Compound; Case; lab value; Functional; Bulk modulus K [GPa]
wurtzite BP; biaxial ε∥ = +2.4%, (11-20) plane; unstrained BP (F-43m): bulk modulus 172 GPa; GGA-PBEsol; 143